Computed values

Task: estimate the r2SCAN result for VCo3Cu (R-3m).
Answer: volume 11.0 Å³ per atom

Task: estimate the PBEsol result for V5Pd25Te8 (I4/m).
Answer: volume 18.8 Å³ per atom

Task: estimate the r2SCAN+rVV10 result for CsCuTeS3 (P2_13).
Answer: volume 30.6 Å³ per atom

Q: What does r2SCAN give for KRu4Rh4Ga6Bi2 (P4/mmm)?
A: The volume is 17.3 Å³ per atom.

Q: What does HSE06+D3 give for Mg5TeSe3S (R3m)?
A: The volume is 19.8 Å³ per atom.

Task: estimate the PBE0 result for Y3Be2P4N11 (P4bm).
Answer: volume 10.9 Å³ per atom

Task: estimate the r2SCAN+rVV10 result for LiAg2SbS4 (Pmn21).
Answer: volume 23.0 Å³ per atom

Task: estimate the r2SCAN result for Ho6Ni13Ga3 (Cmcm).
Answer: volume 15.3 Å³ per atom

Task: estimate the r2SCAN+rVV10 result for Cs5Li6Sc36In27Te74 (R3).
Answer: volume 30.5 Å³ per atom

Q: What does r2SCAN give for Sc2GaTe (I4_1/amd)?
A: The volume is 22.6 Å³ per atom.

Q: What does r2SCAN give for CrTa5S4 (Aem2)?
A: The volume is 17.6 Å³ per atom.

Task: estimate the LDA result for La2NiP (Cmcm).
Answer: volume 24.4 Å³ per atom

Task: estimate the r2SCAN+rVV10 result for Ru2TaIn (Fm-3m).
Answer: volume 15.7 Å³ per atom

Task: estimate the HSE06 result for Li10BaLa4Al4SiO20 (Cm).
Answer: volume 11.4 Å³ per atom

Task: estimate the r2SCAN result for MgZnO2 (Pmmn).
Answer: volume 9.5 Å³ per atom

Q: What does r2SCAN give for GeS (P-42_1m)?
A: The volume is 24.1 Å³ per atom.
Experimentally, GeS (Pnma) has a volume of 20.54 Å³/atom (diffraction).

Task: estimate the optB86b-vdW result for Bi2Te3 (P-3c1).
Answer: volume 36.5 Å³ per atom
In experiments on Bi2Te3 (R-3m), the volume is 33.95 Å³/atom (diffraction).

Q: What does r2SCAN+rVV10 give for Cs3Ir4P4 (I4/mmm)?
A: The volume is 27.1 Å³ per atom.

Q: What does HSE06 give for BiP9 (P2_1/m)?
A: The volume is 26.9 Å³ per atom.

Q: What does r2SCAN give for K3Au2In5 (Ibam)?
A: The volume is 30.3 Å³ per atom.

Q: What does r2SCAN give for Ba2AuN (R-3m)?
A: The volume is 28.2 Å³ per atom.

Q: What does LDA give for ScAlO3 (R-3)?
A: The volume is 9.7 Å³ per atom.
Measurements on ScAlO3 (Pnma) find a volume of 9.30 Å³/atom (293 K, diffraction).

Q: What does r2SCAN+U give for Rb2GeTe3O12 (P-31m) (no spin)?
A: The volume is 16.3 Å³ per atom.

Task: estimate the r2SCAN+rVV10 result for CaSiS3 (C2/c).
Answer: volume 22.6 Å³ per atom